Calculated properties

At the PBEsol level, BaPd2Zn in R-3m (remark: doubtful) shows a free-carrier plasma energy in the c direction of 3.315 eV.

According to PBEsol, Ag2CuIn in P4/mmm, No. 123 (remark: doubtful) has a free-carrier plasma energy in the c direction of 8.257 eV.

According to PBEsol, CaCuAl in P-6m2, No. 187 has a free-carrier plasma energy in the c direction of 5.821 eV, a product of resistivity and electron mean free path, averaged over directions of 9.583 10⁻¹⁶ Ω m², a bulk resistivity × MFP, basal plane of 8.942 10⁻¹⁶ Ω m², a ρ0λ along c of 11.19 10⁻¹⁶ Ω m², a relative energy E_rel (reference: P-62m structure) of 70.33 meV per atom and a ν (Hill average) of 0.311.

At the PBEsol level, MgTaPt2 in P4/mmm shows a free-carrier plasma energy in the c direction of 6.095 eV, a product of resistivity and electron mean free path, averaged over directions of 11.69 10⁻¹⁶ Ω m², a bulk resistivity × MFP, basal plane of 12.07 10⁻¹⁶ Ω m², a ρ0λ along c of 11.00 10⁻¹⁶ Ω m², a ν (Hill average) of 0.272 and a longitudinal wave speed cL in a polycrystal of 4.386 km/s.

At the PBEsol level, WPtRu in P4/nmm, No. 129 (remark: doubtful) shows a free-carrier plasma energy in the c direction of 2.982 eV.

At the r2SCAN level, delafossite CoPdO2 in R-3m, No. 166 (remark: doubtful: two programs disagree under PBEsol) shows a free-carrier plasma energy in the c direction of 0.264 eV and a ρ0λ along c of 4689 10⁻¹⁶ Ω m². Measurements on CoPdO2 (R-3m) find a plasma energy of 0.285 eV (along c, at room temperature, from a fit to reflectance spectra, on a single crystal).

At the PBEsol level, ScHfAg4 in P4/mmm (remark: doubtful) shows a free-carrier plasma energy in the c direction of 1.878 eV and a ρ0λ along c of 77.63 10⁻¹⁶ Ω m².

According to PBEsol, ZrSb2 in I4/mcm, No. 140 (remark: doubtful) has a free-carrier plasma energy in the c direction of 1.655 eV and a ρ0λ along c of 77.36 10⁻¹⁶ Ω m².

At the PBEsol level, SrAgPd2Ga in I-4m2 (remark: doubtful) shows a free-carrier plasma energy in the c direction of 2.494 eV and a ρ0λ along c of 40.47 10⁻¹⁶ Ω m².

According to r2SCAN, LaSnN in P4/nmm (on the lattice of LaSnO) (remark: doubtful) has a free-carrier plasma energy in the c direction of 1.604 eV and a ρ0λ along c of 62.31 10⁻¹⁶ Ω m².

According to r2SCAN, TaTiMoRh in P4mm, No. 99 (remark: doubtful) has a free-carrier plasma energy in the c direction of 2.545 eV.

At the PBEsol level, MoRu2Cu in P4/mmm, No. 123 shows a free-carrier plasma energy in the c direction of 3.236 eV, a product of resistivity and electron mean free path, averaged over directions of 11.18 10⁻¹⁶ Ω m², a bulk resistivity × MFP, basal plane of 8.938 10⁻¹⁶ Ω m², a ρ0λ along c of 22.41 10⁻¹⁶ Ω m² and a ν (Hill average) of 0.371.

According to r2SCAN, ZrHfN2 in R-3m (on the lattice of YHfN2) (remark: doubtful: two programs disagree under PBEsol) has a free-carrier plasma energy in the c direction of 5.936 eV.

According to PBEsol, V2AlC in R-3m (remark: doubtful) has a free-carrier plasma energy in the c direction of 3.821 eV.

According to PBEsol, Hf2CS in R-3m, No. 166 (on the lattice of Hf2CSe) (remark: doubtful) has a free-carrier plasma energy in the c direction of 1.126 eV, a product of resistivity and electron mean free path, averaged over directions of 20.21 10⁻¹⁶ Ω m² and a ρ0λ along c of 141.7 10⁻¹⁶ Ω m².

According to r2SCAN, ScHfCu4 in P4/mmm (on the lattice of ScHfAu4) (remark: doubtful) has a free-carrier plasma energy in the c direction of 2.159 eV and a ρ0λ along c of 64.95 10⁻¹⁶ Ω m².

At the PBEsol level, Pd2Si in Immm, No. 71 shows a free-carrier plasma energy in the c direction of 5.978 eV, a product of resistivity and electron mean free path, averaged over directions of 8.986 10⁻¹⁶ Ω m², a bulk resistivity × MFP, basal plane of 7.684 10⁻¹⁶ Ω m², a ρ0λ along c of 13.60 10⁻¹⁶ Ω m², a ν (Hill average) of 0.366 and a longitudinal wave speed cL in a polycrystal of 5.202 km/s. As measured, Pd2Si (P-62m) has a plasma energy of 2.8 eV (Drude fit to optical constants).

According to PBEsol, La2NiGa in P4/mmm, No. 123 (remark: doubtful: two programs disagree under PBEsol) has a free-carrier plasma energy in the c direction of 4.104 eV and a ρ0λ along c of 14.24 10⁻¹⁶ Ω m².

According to PBEsol, Sc2PC in R-3m, No. 166 (remark: doubtful: two programs disagree under PBEsol) has a free-carrier plasma energy in the c direction of 1.598 eV and a ρ0λ along c of 92.68 10⁻¹⁶ Ω m².

At the PBEsol level, Ba2CuZnGa2 in P-6m2, No. 187 (remark: doubtful) shows a free-carrier plasma energy in the c direction of 2.849 eV and a ρ0λ along c of 18.08 10⁻¹⁶ Ω m².

At the PBEsol level, V4Ta in R-3m, No. 166 (remark: doubtful) shows a free-carrier plasma energy in the c direction of 6.092 eV.

At the PBEsol level, Ca2Zn3 in P-3m1, No. 164 (remark: doubtful) shows a free-carrier plasma energy in the c direction of 4.051 eV.

According to r2SCAN, Nb4Rh in R-3m (remark: doubtful) has a free-carrier plasma energy in the c direction of 5.245 eV.

According to PBEsol, Cd2InN in R-3m, No. 166 (remark: doubtful) has a free-carrier plasma energy in the c direction of 3.988 eV and a ρ0λ along c of 17.76 10⁻¹⁶ Ω m².